| Crystal | Symmetry | Functional | V/N [Å^3/atom] | measured |
|---|---|---|---|---|
| V3Sn | P4/mmm | LDA | 14 | V3Sn (Pm-3n): volume 14.99 Å³/atom (diffraction) |